Calculated properties

With r²SCAN+rVV10, we obtain for O8 Sb3 Ta1 (P-1) a bulk modulus B of 93 GPa.

Calculations on F6 Mg1 Mn1 Na2 (Pna2₁) with r²SCAN+U yield a shear modulus of 36 GPa and a Young's modulus (Y) of 93 GPa.

With r²SCAN+rVV10, we obtain for Ag1 S2 V1 (Cm) a ΔHf of -0.82 eV per atom.

With r2SCAN meta-GGA, we obtain for zirconium disilicide(111) surface (Cmcm) a γ_surf of 1.54 J m⁻².

Experiment gives InS (Pnnm) a formation enthalpy of -138.1 kJ/mol (298.15 K). With r2SCAN meta-GGA, we obtain for InS (Pnnm) a ΔHf of -0.70 eV per atom.

Calculations on Se7 W2 (P3) with HSE06+D3 yield a magnetic moment per atom of 0.00 μB/atom.

With r2SCAN meta-GGA, we obtain for Ge1 N1 Sc2 (P6₃/mmc) a mean atomic volume of 15.3 Å³/atom.

Calculations on Ca2 Co3 N3 Sr1 (P4₂/mmc) with r2SCAN meta-GGA (remark: without scattering by spins) yield an aa component of the lattice thermal conductivity tensor at room temperature (BTE with r2SCAN force constants) of 24.41 W/m-K, a lattice contribution to the thermal conductivity along b at room temperature (Boltzmann transport, r2SCAN meta-GGA) of 24.41 W/m-K, a c-axis lattice thermal conductivity at room temperature from the Boltzmann transport equation with r2SCAN of 4.58 W/m-K, an isotropic average of the lattice thermal conductivity tensor at room temperature without isotopic disorder (phonon Boltzmann equation, r2SCAN meta-GGA) of 18.04 W/m-K and a maximum directional lattice thermal conductivity at room temperature from the Boltzmann transport equation with r2SCAN of 24.41 W/m-K.

Calculations on Ca1 O6 Ru2 (P-31m) with r²SCAN, quasi-harmonic to first order yield a mean linear thermal expansion coefficient at room temperature from r2SCAN of 6.5 ppm/K, a linear thermal expansivity α averaged from 300 K to 1000 K using the r2SCAN meta-GGA of 7.8 ppm/K, a thermodynamic Gruneisen parameter γth at room temperature from the r2SCAN meta-GGA of 0.76 and a thermal pressure coefficient αK_T at room temperature calculated with r²SCAN of 1.86 MPa/K.

With HSE06 hybrid DFT, we obtain for Al2 Rh2 Ru2 Ti1 Zr1 (R3m) a calculated smallest direct band-gap energy Eg,dir of 0.36 eV, a crystallographic density Dx of 8.64 g/cm3 and a formation energy ΔEcp relative to the most competing phases of 13 meV/atom.

Calculations on MoNF (Pc) with r2SCAN meta-GGA yield a mean atomic volume of 12.4 Å³/atom.

With DD-RSH-CAM with spin-orbit coupling, we obtain for Ga4 Ge1 Hg2 P8 Si1 (Pm) a calculated energy by which the lowest direct gap exceeds the band gap with the DD-RSH-CAM functional of 0.00 eV.

Calculations on B6 Nb1 Ti1 V1 (P-6m2) with r2SCAN meta-GGA yield a mean atomic volume of 8.6 Å³/atom.

Calculations on Ge1 O1 Tm1 (R-3m) (gap: G0W0, wavelength: 365, period: 100, width: 30, height: 150) with r²SCAN with the gap of G₀W₀@r²SCAN, with independent particles yield a refractive index n of the film at 365 nm of 3.84 and a film k at 365 nm of 1.24.

Calculations on Zn2Si15P2S (P-4m2) with HSE06 hybrid DFT yield an n-type Fermi surface complexity factor Nv*K* from HSE06 of 1.8, a HSE06 conduction-band effective mass in the light-mass direction of 0.22 m_e, a me* (HSE06, heaviest direction) of 36.35 m_e, a HSE06 minimum direct CB1–CB2 splitting near the CBM of 0.06 eV, an assured electron complexity factor (HSE06) of 1.8 and an assured HSE06 electron DOS effective mass of 0.49 m_e.

Calculations on Nd2Be2O5 (C2/c) with r2SCAN meta-GGA yield a ΔHf of -3.32 eV per atom.

Calculations on Ir2 Sb2 Ta1 Y1(102) surface (I-42d) with r2SCAN meta-GGA yield a γ_surf of 1.65 J m⁻².

Calculations on the (11-20) surface of BC2N (R3m) with r2SCAN meta-GGA yield an ionisation energy of 5.54 eV.

Calculations on delafossite CuFeO2 (R-3m) (temperature: 300) with Boltzmann equation in r²SCAN+U yield a mean relative phonon linewidth at room temperature (BTE, r2SCAN+U) of 2.03 % and a κC/(κP + κC) at room temperature (r2SCAN+U phonon BTE) of 0.68 %.

With r²SCAN+rVV10, we obtain for Cu1 Rb2 Ta1 Te4 (Fddd) a bulk modulus B of 18 GPa.

Calculations on Cd2Zn3In2Ga3As5S5 (Pmm2) with r2SCAN meta-GGA yield a mean atomic volume of 23.4 Å³/atom.

Calculations on As4 Ca1 Te1 Y4 (I4/m) with r2SCAN meta-GGA yield a magnetic moment per atom of 0.00 μB/atom.

As measured, Na3AlF6 (P21/c) has a volume of 11.79 Å³/atom (295 K, diffraction). Calculations on sodium hexafluoroaluminate (R3) with r2SCAN meta-GGA yield a mean atomic volume of 11.9 Å³/atom.

With r²SCAN+U, we obtain for Ba2 Cu1 O6 Te1 (I4/mmm) a crystallographic density Dx of 6.85 g/cm3 and a formation energy ΔEcp relative to the most competing phases of 7 meV/atom.